{"compound": "BeHgZn2S4", "space_group": "R3m", "system": "-0.75% uniaxial strain along [1-100]", "method": "r2SCAN", "static dielectric constant ε0": 11.0}
{"compound": "SnAlNaTeSe₃", "space_group": "P1", "method": "r2SCAN", "static dielectric constant ε0": 8.4}
{"compound": "Zn₂BeMgS₄", "space_group": "P3m1", "method": "PBEsol", "static dielectric constant ε0": 8.3}
{"compound": "K₃Rb₃Te₂F₂", "space_group": "Fmmm", "method": "r²SCAN+D3(BJ)-ATM", "static dielectric constant ε0": 8.5}
{"compound": "2H-silicon carbide", "space_group": "P6₃mc", "system": "(11-20) plane strained biaxially by +1.6%", "method": "r2SCAN", "static dielectric constant ε0": 10.2, "measured": "unstrained SiC (6H, P63mc): static permittivity = 10.2 (low frequency)"}
{"compound": "ZnLiSH", "space_group": "R-3m", "method": "PBEsol", "static dielectric constant ε0": 17.7}
{"compound": "Cd₅SrSe₆", "space_group": "C2/m", "method": "PBEsol", "remark": "doubtful", "static dielectric constant ε0": 42.5}
{"compound": "layered perovskite strontium pyroniobate", "space_group": "Cmc2₁", "method": "r2SCAN", "static dielectric constant ε0": 47.9, "measured": "static permittivity = 48 (at 10 kHz)"}
{"compound": "ordered Mg₀.₂₅Zn₀.₇₅Te", "space_group": "P-43m", "system": "(110) plane strained biaxially by -3%", "method": "r2SCAN", "static dielectric constant ε0": 9.5}
{"compound": "HfRaO₃", "space_group": "Pm-3m", "method": "LDA", "static dielectric constant ε0": 33.1}
{"compound": "AgSbO2", "space_group": "C2/c", "system": "on the lattice of NaSbO2", "method": "PBEsol", "remark": "doubtful", "static dielectric constant ε0": 26.2}
{"compound": "InAgMg₂Se₄", "space_group": "I-42m", "system": "+1.5% (100) biaxial strain, out-of-plane dimension fixed", "method": "r2SCAN", "static dielectric constant ε0": 8.5}
{"compound": "Ba2CaTe3", "space_group": "P-3m1", "method": "N12", "static dielectric constant ε0": 14.1}
{"compound": "lutetium arsenate", "space_group": "I4₁/a", "method": "PBEsol", "static dielectric constant ε0": 13.3}
{"compound": "GaCsTe₂", "space_group": "C2/c", "system": "in the unit cell of CsGaSe₂", "method": "PBEsol", "remark": "doubtful", "static dielectric constant ε0": 10.6}
{"compound": "Mg2CdZnSe4", "space_group": "P-4m2", "system": "+2% biaxial strain in the (110) plane", "method": "PBEsol", "static dielectric constant ε0": 9.0}
{"compound": "GaCuC₄N₄", "space_group": "P-43m", "system": "uniaxial strain ε = +1.5% along [111]", "method": "PBEsol", "static dielectric constant ε0": 3.4}
{"compound": "Zn2SnGeP4", "space_group": "I-4", "system": "+2.4% shear strain between [100] and [001]", "method": "PBEsol", "remark": "doubtful", "static dielectric constant ε0": 14.4}
{"compound": "oxide argyrodite Li₆PO₅Br", "system": "in the unit cell of Li₆PO₅Cl", "method": "r2SCAN", "static dielectric constant ε0": 9.0}
{"compound": "VCuMgO₄", "space_group": "Cmcm", "method": "PBEsol", "static dielectric constant ε0": 12.1}
{"compound": "Lu₂Ba₃S₆", "space_group": "I4/mmm", "method": "r²SCAN+D3(BJ)", "static dielectric constant ε0": 21.1}
{"compound": "ScFrSe₂", "space_group": "P6₃/mmc", "method": "r²SCAN+D3(BJ)", "static dielectric constant ε0": 14.1}
{"compound": "ordered Cs₀.₂K₀.₈H", "space_group": "C2/m", "system": "(001) plane strained biaxially by -0.5%", "method": "PBEsol", "static dielectric constant ε0": 9.3}
{"compound": "MgSe", "space_group": "P42/mnm", "system": "-0.8% biaxial strain in the (100) plane", "method": "r2SCAN", "static dielectric constant ε0": 6.5}
{"compound": "chalcopyrite copper aluminum disulfide", "system": "uniaxial strain ε = +1% along [001]", "method": "r2SCAN", "static dielectric constant ε0": 7.9, "measured": "unstrained CuAlS2 (I-42d): static permittivity = 7"}
{"compound": "CuCsTe", "space_group": "P6₃/mmc", "method": "PBEsol", "remark": "doubtful", "static dielectric constant ε0": 11.6}
{"compound": "SnLiBr₃", "space_group": "P2₁/m", "system": "[100], [010] shear strain component = +3.38%", "method": "PBEsol", "remark": "doubtful", "static dielectric constant ε0": 14.4}
{"compound": "LuYPSbO₈", "space_group": "I-4m2", "system": "in the unit cell of YLuPAsO₈", "method": "PBEsol", "static dielectric constant ε0": 13.2}
{"compound": "CaC₄S₄", "space_group": "I4₁/amd", "method": "r2SCAN", "static dielectric constant ε0": 8.4}
{"compound": "Rb₄OSe", "space_group": "P4/mmm", "method": "LDA", "remark": "doubtful", "static dielectric constant ε0": 10.1}
{"compound": "Ga2STe2", "space_group": "Cc", "method": "PBEsol", "remark": "doubtful", "static dielectric constant ε0": 13.1}
{"compound": "GaLuB₂O₆", "space_group": "R-3", "method": "PBEsol", "static dielectric constant ε0": 12.2}